stannite Cu2CdSiTe4, Zn replacing Cd (ZnCd), 1 in 4; HSE06; theoretical widest DOS gap near the Fermi level EF 1.171 eV; theoretical occupied-unoccupied gap 1.171 eV
K2PdSe2 (space group Immm); AM05; theoretical widest DOS gap near the Fermi level EF 0.755 eV; theoretical occupied-unoccupied gap 0.755 eV
zinc orthosilicate (space group P-3m1), N replacing O (NO) (4-fold site), 12.5% N; LDA; theoretical widest DOS gap near the Fermi level EF 2.280 eV; theoretical occupied-unoccupied gap 0.000 eV; vs observed: undoped Zn2SiO4 (willemite, R-3): band gap 5.4 eV
Mn2Cr3GaS8 (space group R-3m); HSE06; theoretical widest DOS gap near the Fermi level EF 1.598 eV; theoretical occupied-unoccupied gap 1.598 eV; highest spin moment of any atom 4.418 μB
CuAu-I-type GaAs0.5Sb0.5, neutral As vacancy (VAs), 32-atom cell; mBJ; theoretical widest DOS gap near the Fermi level EF 0.355 eV; theoretical occupied-unoccupied gap 0.000 eV; vs observed: undoped GaAs0.5Sb0.5 (alloy, F-43m): band gap 0.81 eV
Ca2In4O7N (space group P1), middle pair; PBE0 (remark: doubtful); theoretical widest DOS gap near the Fermi level EF 1.587 eV; theoretical occupied-unoccupied gap 1.587 eV
ordered Ga0.25Al0.75P (space group Pmm2), under -0.75% of biaxial strain in the (100) plane ({110} on the underlying cubic axes); evGW0@r²SCAN; theoretical widest DOS gap near the Fermi level EF 2.248 eV; theoretical occupied-unoccupied gap 2.248 eV
wurtzite cadmium(II) telluride; TASK; theoretical widest DOS gap near the Fermi level EF 1.968 eV; theoretical occupied-unoccupied gap 1.968 eV; vs observed: CdTe (P63mc): band gap 1.47 eV (film, UV-Vis absorption)
BaH2O7Cl2 (space group C2/c), Se replacing O (SeO) (site 4 of 4), 1 in 14; HSE06; theoretical widest DOS gap near the Fermi level EF 3.810 eV; theoretical occupied-unoccupied gap 3.810 eV
HP-clinoenstatite magnesium metasilicate, Nb replacing Si (NbSi), 1 in 8; HSE06; theoretical widest DOS gap near the Fermi level EF 3.522 eV; theoretical occupied-unoccupied gap 2.760 eV; total spin moment per cell 1 μB; vs observed: undoped MgSiO3 (enstatite, Pbca): band gap 8.8 eV (300 K, normal-incidence specular reflectance)
ordered Rb0.5Li0.5AgBr2 (space group I222), neutral Ag-on-Rb antisite defect (AgRb), 32-atom cell; HISS; theoretical widest DOS gap near the Fermi level EF 3.167 eV; theoretical occupied-unoccupied gap 3.167 eV
Ge7SSe2Te4 (space group Cm), neutral Ge-on-Se antisite defect (GeSe) (3-fold site), 42-atom cell; PBEsol; theoretical widest DOS gap near the Fermi level EF 0.393 eV
Cu2CdSnTe4 (space group I-42m); TASK; theoretical widest DOS gap near the Fermi level EF 0.868 eV; theoretical occupied-unoccupied gap 0.386 eV
beta-silver gallate, Al replacing Ga (AlGa), 1 in 8; HSE06; theoretical widest DOS gap near the Fermi level EF 1.935 eV; theoretical occupied-unoccupied gap 1.935 eV; vs observed: undoped AgGaO2 (Pna21): band gap 2.2 eV (powder)
Li2PbGeSe4 (space group I-42m), neutral Pb-on-Se antisite, 32-atom cell; PBEsol; theoretical widest DOS gap near the Fermi level EF 0.235 eV; theoretical occupied-unoccupied gap 0.235 eV
Sc2InAlN4 (space group R3m); r²SCAN+rVV10; theoretical widest DOS gap near the Fermi level EF 1.353 eV; theoretical occupied-unoccupied gap 1.353 eV
Au3NbTe4 (space group P-43m); mBJ; theoretical widest DOS gap near the Fermi level EF 1.163 eV; theoretical occupied-unoccupied gap 1.163 eV
B20 iron monosilicide; HSE06; theoretical widest DOS gap near the Fermi level EF 1.479 eV; theoretical occupied-unoccupied gap 1.479 eV; vs observed: band gap 0.06 eV (cubic, approximate, below 100 K; gap closes at higher temperature)
ordered Ga0.25Al0.75As0.5Sb0.5 (space group P-4m2), neutral Sb-on-Ga antisite defect (SbGa), 32-atom cell; HSE06; theoretical widest DOS gap near the Fermi level EF 0.423 eV
BaH2Sn2O4 (space group P21/m); HSE06; theoretical widest DOS gap near the Fermi level EF 2.765 eV; theoretical occupied-unoccupied gap 2.765 eV
tialite (dialuminium titanium pentaoxide), Cr replacing Al (CrAl), 25% Cr; r2SCAN; theoretical widest DOS gap near the Fermi level EF 1.246 eV; theoretical occupied-unoccupied gap 1.246 eV
ε-indium(II) selenide, Mn replacing In (MnIn) (site 1 of 2), 1 in 16; r²SCAN+D3(BJ); theoretical widest DOS gap near the Fermi level EF 0.457 eV; theoretical occupied-unoccupied gap 0.000 eV; vs observed: undoped InSe (P-6m2): band gap 1.31 eV (4 K, near-band-edge photoluminescence peak)
GaAl2N2P (space group P1), neutral Al vacancy (site 2 of 4), 24-atom cell; HSE06; theoretical widest DOS gap near the Fermi level EF 0.303 eV; theoretical occupied-unoccupied gap 0.000 eV
gamma-Ba4Ta2O9 (space group P6_3/m), Bi replacing Ta (BiTa), 1 in 4; TPSS; theoretical widest DOS gap near the Fermi level EF 2.694 eV; theoretical occupied-unoccupied gap 2.694 eV
anhydrous magnesium sulfate (space group Pmn2_1), neutral O vacancy (VO) (site 2 of 3), 24-atom cell; r²SCAN+D3(BJ)-ATM; theoretical widest DOS gap near the Fermi level EF 6.364 eV; theoretical occupied-unoccupied gap 6.364 eV
monoclinic Gd2O3 (space group C2/m), H substituting for O (site 3 of 5), 1 in 18; HSE06; theoretical widest DOS gap near the Fermi level EF 4.370 eV; theoretical occupied-unoccupied gap 0.528 eV; total spin moment per cell 83 μB; highest spin moment of any atom 6.842 μB; vs observed: Gd2O3 (C2/m): optical gap 5.1 eV (roughly, at an unstated temperature, by electron energy-loss spectroscopy, on a thinned polycrystal)
SrSnS3 (space group R-3), Sb substituting for Sn, 1 in 6; HSE06; theoretical widest DOS gap near the Fermi level EF 1.023 eV; theoretical occupied-unoccupied gap 0.495 eV; total spin moment per cell 1 μB; highest spin moment of any atom 0.162 μB
InGa5Al2N8 (space group P-4m2), O substituting for N (next to 1 Al and 3 Ga), 1 in 16; r²SCAN+D4; theoretical widest DOS gap near the Fermi level EF 2.090 eV; theoretical occupied-unoccupied gap 0.000 eV
ordered GaP0.875As0.125 (space group P3m1); B3LYP; theoretical widest DOS gap near the Fermi level EF 2.352 eV; theoretical occupied-unoccupied gap 2.352 eV
YAuOSe (space group Cmme), S replacing O (SO), 1 in 8; PBEsol0; theoretical widest DOS gap near the Fermi level EF 1.874 eV; theoretical occupied-unoccupied gap 1.874 eV
HfSn2PtSe8, 2D form; r2SCAN; theoretical widest DOS gap near the Fermi level EF 1.092 eV; theoretical occupied-unoccupied gap 1.092 eV
molybdic anhydride-II, Zn replacing Mo (ZnMo), 25% Zn; TASK; theoretical widest DOS gap near the Fermi level EF 0.761 eV; theoretical occupied-unoccupied gap 0.578 eV; vs observed: undoped MoO3 (α, orthorhombic, Pnma): optical gap 3.1 eV (powder, 298 K, approximate, UV-Vis diffuse reflectance)